DFT (PBE) gives KLuSTe (space group R3m) (on the lattice of KLaSTe) a lowest zone-centre optic mode frequency (negative when imaginary) of 62.56 cm⁻¹.

DFT (PBE) gives wurtzite CdSe (space group P63mc) (-0.5% uniaxial strain along [0001]) a lowest zone-centre optic mode frequency (negative when imaginary) of 35.20 cm⁻¹.

rVV10 predicts that CrNbS4 (space group P-6m2) (at 6 GPa) (remark: doubtful) has a lowest zone-centre optic mode frequency (negative when imaginary) of 39.38 cm⁻¹.

DFT (PBEsol) predicts that zinc-blende InP (space group F-43m) (+1.2% shear strain between [110] and [001]) has a lowest zone-centre optic mode frequency (negative when imaginary) of 297.6 cm⁻¹.

DFT (PBEsol) gives TiZrGe2 (space group P-6m2) a lowest zone-centre optic mode frequency (negative when imaginary) of 76.00 cm⁻¹.

SevenNet-l3i5 (machine-learned potential) predicts that RuIrGeSi (space group P4mm) (+1% biaxial strain in the (001) plane, other dimensions held) has a lowest zone-centre optic mode frequency (negative when imaginary) of -46.87 cm⁻¹.

SevenNet-0 (machine-learned potential) predicts that Mg5Sn2O7 (space group C2/m) has a lowest zone-centre optic mode frequency (negative when imaginary) of -72.92 cm⁻¹.

PBE+D3 gives K4HF3 (space group P4/mmm) (remark: doubtful) a lowest zone-centre optic mode frequency (negative when imaginary) of 73.25 cm⁻¹.

WC predicts that Si (space group Ia-3) (at 1.5 GPa) has a lowest zone-centre optic mode frequency (negative when imaginary) of 148.2 cm⁻¹.

MACE-MPA-0 (machine-learned potential) predicts that CsLiTa2O6 (space group R3m) has a lowest zone-centre optic mode frequency (negative when imaginary) of 102.2 cm⁻¹.

CHGNet 0.3.0 (machine-learned potential) predicts that L12 PtNi3 (space group Pm-3m) (on the lattice of PtCu3) has a lowest zone-centre optic mode frequency (negative when imaginary) of 72.32 cm⁻¹.

GFN1-xTB (tight binding) gives CuPt-ordered GaAlAs2 (space group R3m) (at 2 GPa) a lowest zone-centre optic mode frequency (negative when imaginary) of 38.63 cm⁻¹.

PET-OMAD-S (machine-learned potential) gives zinc-blende CdTe (space group F-43m) (+2.4% biaxial strain in the (001) plane) a lowest zone-centre optic mode frequency (negative when imaginary) of 137.1 cm⁻¹.

DFT (PBE) gives Fe2CoPd (space group P4/mmm) (-4.5% biaxial strain in the (001) plane) a lowest zone-centre optic mode frequency (negative when imaginary) of 106.9 cm⁻¹.

DFT (PBE) gives beta-Li3PO4 (space group Pmn21) (+1.5% biaxial strain in the (100) plane, other dimensions held) a lowest zone-centre optic mode frequency (negative when imaginary) of 155.5 cm⁻¹, an average ε∞ of 2.508 and an orientationally averaged refractive index in the long-wavelength limit of 1.584. As measured, unstrained Li3PO4 (Pmn21) has a refractive index of 1.55 (at 589 nm, least principal value, optical mineralogy).

PET-OMat-S (machine-learned potential) predicts that Mn3Cu3Sn2 (space group P4mm) has a lowest zone-centre optic mode frequency (negative when imaginary) of 94.43 cm⁻¹.

DFT (PBE) gives a two-dimensional (2D) nanosheet of HfSSe a lowest zone-centre optic mode frequency (negative when imaginary) of 102.2 cm⁻¹.

PET-OMat-S (machine-learned potential) gives a two-dimensional (2D) nanosheet of bismuth sulfobromide (+0.75% biaxial strain in its plane) a lowest zone-centre optic mode frequency (negative when imaginary) of -32.37 cm⁻¹.

DFT (PBEsol) predicts that 4H-silicon carbide (at 4 GPa) has a lowest zone-centre optic mode frequency (negative when imaginary) of 188.5 cm⁻¹ and an average ε∞ of 7.166. In experiments on SiC (4H, P63mc) at ambient pressure, the electronic permittivity is 6.78 (along c).

GFN1-xTB (tight binding) predicts that Ga3SbN4 (space group Cm) has a lowest zone-centre optic mode frequency (negative when imaginary) of 46.77 cm⁻¹.

r2SCAN meta-GGA gives cubic barium titanate (-2.4% uniaxial strain along [110], other dimensions held) a lowest zone-centre optic mode frequency (negative when imaginary) of -213.3 cm⁻¹.

DFT (PBE) predicts that MgZnSe2 (space group P-4m2) (+0.5% biaxial strain in the (100) plane) has a lowest zone-centre optic mode frequency (negative when imaginary) of 71.95 cm⁻¹.

SevenNet-0 (machine-learned potential) gives MgCoO2 (space group P3m1) a lowest zone-centre optic mode frequency (negative when imaginary) of 116.7 cm⁻¹.

optB88-vdW gives niobium disilicide (space group I4/mmm) (on the lattice of WSi2) a lowest zone-centre optic mode frequency (negative when imaginary) of 284.4 cm⁻¹.

GFN1-xTB (tight binding) predicts that In6P5As (space group R3) has a lowest zone-centre optic mode frequency (negative when imaginary) of 40.95 cm⁻¹.

DFT (PBEsol) predicts that MgZnO2 (space group P3m1) has a lowest zone-centre optic mode frequency (negative when imaginary) of 65.06 cm⁻¹, an average ε∞ of 3.821 and an orientationally averaged refractive index in the long-wavelength limit of 1.955.

DFT-LDA gives CdHgSSe (space group R3m) (+2.4% uniaxial strain along [0001]) a lowest zone-centre optic mode frequency (negative when imaginary) of 29.84 cm⁻¹.

SevenNet-l3i5 (machine-learned potential) predicts that GeSn4S5 (space group I4/mmm) has a lowest zone-centre optic mode frequency (negative when imaginary) of -115.2 cm⁻¹.

DFT-LDA predicts that iridium oxide (space group P4_2/mnm) (+1% uniaxial strain along [001]) has a lowest zone-centre optic mode frequency (negative when imaginary) of 167.2 cm⁻¹.

PBE+D3(BJ) gives Ga2TeSe (space group P-6m2) (+1.6% uniaxial strain along [1-100], other dimensions held) a lowest zone-centre optic mode frequency (negative when imaginary) of 19.30 cm⁻¹.

DFT (PBEsol) predicts that cubic perovskite barium zirconate (at 5 GPa) has a lowest zone-centre optic mode frequency (negative when imaginary) of 112.2 cm⁻¹.

DFT-LDA predicts that Al2AsSb (space group R3m) (+3% uniaxial strain along [11-20]) has a lowest zone-centre optic mode frequency (negative when imaginary) of 57.84 cm⁻¹.